Simulation summary

1. ordered K₂Zn₀.₅Cd₁.₅O₃ (P1): DFT (PBEsol) reciprocal of the direction-averaged inverse hole effective mass 0.619 m_0, K₂Cd₂O₃–K₂Zn₂O₃ mixing energy (P21/c endmembers as reference) 1.693 meV per atom
2. Ca2 O6 Sn1 Ti1 (R3): PBEsol+U (remark: doubtful) reciprocal of the direction-averaged inverse hole effective mass 2.386 m_0
3. ordered GaS₀.₂₅Se₀.₇₅ (Cm): PBE+D3(BJ) reciprocal of the direction-averaged inverse hole effective mass 0.261 m_0
4. Hf1 S6 Sn2 (C2/m), nanosheet, 2 layers: PBE+D3(BJ) reciprocal of the direction-averaged inverse hole effective mass 0.389 m_0
5. rhombohedral Bi2Te3 (R-3m), sheet, 1 layer: LDA (VWN) reciprocal of the direction-averaged inverse hole effective mass 0.528 m_0
6. Bi1 S1 Sb1 Te2 (R3m): MS2 reciprocal of the direction-averaged inverse hole effective mass 0.148 m_0
7. zincblende CdTe (F4̄3m): RPBE+D3 reciprocal of the direction-averaged inverse hole effective mass 0.170 m_0 [expt.: hole mass = 0.72 mₑ (of the heavy hole)]
8. ordered Mg₀.₅Cd₀.₂₅Zn₀.₂₅O (Pmm2): r2SCAN meta-GGA reciprocal of the direction-averaged inverse hole effective mass 1.317 m_0
9. GaAlB2N4 (Cm): PBE+D3(BJ) reciprocal of the direction-averaged inverse hole effective mass 0.689 m_0
10. Al1 Ga2 N8 Nb3 (Pm): DFT-LDA reciprocal of the direction-averaged inverse hole effective mass 1.222 m_0, Ga₃Nb₃N₈–Al₃Nb₃N₈ mixing energy (P6̄ endmembers as reference) -0.070 meV per atom
11. ordered Hg₀.₅Zn₀.₅S (P3m1): DFT (PBE) reciprocal of the direction-averaged inverse hole effective mass 0.205 m_0
12. Ge1 Li2 O4 Zn1 (C2/m): PBE+D3 reciprocal of the direction-averaged inverse hole effective mass 1.394 m_0
13. N2 O1 Si1 Ti1 (Cm): PBE+U reciprocal of the direction-averaged inverse hole effective mass 1.549 m_0
14. ordered In₀.₂Ga₀.₄Al₀.₄P (Pm): TPSS reciprocal of the direction-averaged inverse hole effective mass 0.290 m_0
15. I6 Pb1 Sr1 Tl2 (C2/m): r2SCAN meta-GGA (remark: doubtful) reciprocal of the direction-averaged inverse hole effective mass 1.392 m_0
16. I2 Pb1 (Cmce), nanosheet, 2 layers: rSCAN (remark: doubtful) reciprocal of the direction-averaged inverse hole effective mass 1.092 m_0
17. ordered W₀.₅Mo₀.₅Se₁.₅Te₀.₅ (C2/m): rev-vdW-DF2 reciprocal of the direction-averaged inverse hole effective mass 1.232 m_0
18. Cl5 Cs2 I1 Pb1 Sn1 (Pmmm): DFT (PBE) reciprocal of the direction-averaged inverse hole effective mass 0.150 m_0
19. ordered W₀.₂₅Mo₀.₇₅Te₁.₂₅Se₀.₇₅ (Pm): r2SCAN+rVV10 reciprocal of the direction-averaged inverse hole effective mass 1.443 m_0
20. BaBi2Cl8 (C2/m): AM05 reciprocal of the direction-averaged inverse hole effective mass 1.228 m_0
21. ordered MoS₁.₅Se₀.₅ (C2/m), nanosheet, 1 layer: PBE+D3(BJ) reciprocal of the direction-averaged inverse hole effective mass 0.613 m_0
22. ordered BiSI₀.₇₅Cl₀.₂₅ (Pm): PBE+D3(BJ) reciprocal of the direction-averaged inverse hole effective mass 0.611 m_0, BiSCl–BiSI mixing energy (Pnma endmembers as reference) 6.815 meV per atom
23. Ge3 S1 Se2 Sn3 Te3 (Cm): DFT-LDA (remark: doubtful: the gap is so narrow that the bands may be inverted) reciprocal of the direction-averaged inverse hole effective mass 0.116 m_0
24. Ag1 P2 S6 Sc1 (P3̄1c), nanosheet, 2 layers: r2SCAN meta-GGA (remark: doubtful) reciprocal of the direction-averaged inverse hole effective mass 2.583 m_0
25. Ga2 La1 O6 Y1 (R32): DFT (PBE) (remark: doubtful) reciprocal of the direction-averaged inverse hole effective mass 1.721 m_0
26. Ge1 Hf1 O8 Ti1 Zr1 (I4̄): DFT (PBE) reciprocal of the direction-averaged inverse hole effective mass 2.101 m_0
27. YScInN3 (I4mm): DFT (PBEsol) reciprocal of the direction-averaged inverse hole effective mass 0.375 m_0, Hill shear modulus 110.8 GPa, modulus of elasticity (Hill average) 275.3 GPa, stiffness matrix element C11 345.6 GPa, stiffness matrix element C12 75.67 GPa
28. As1 Cl1 Cu1 Ga1 (Cc): PBE+D4 (remark: doubtful: the gap is so narrow that the bands may be inverted) reciprocal of the direction-averaged inverse hole effective mass 0.262 m_0
29. ordered BeZn₂Te₀.₅SSe₁.₅ (Cm): DFT (PBEsol) (remark: doubtful) reciprocal of the direction-averaged inverse hole effective mass 0.325 m_0
30. P1 S3 Sn1 (R3̄), nanosheet, 2 layers: rev-vdW-DF2 reciprocal of the direction-averaged inverse hole effective mass 0.522 m_0
31. Bi1 Nb1 O6 Sn2 (R3), nanosheet, 1 layer: rev-vdW-DF2 reciprocal of the direction-averaged inverse hole effective mass 1.889 m_0
32. ordered Hf₀.₅Zr₀.₅SnS₄ (Pm), nanosheet, 2 layers: r2SCAN+D3(BJ) reciprocal of the direction-averaged inverse hole effective mass 0.429 m_0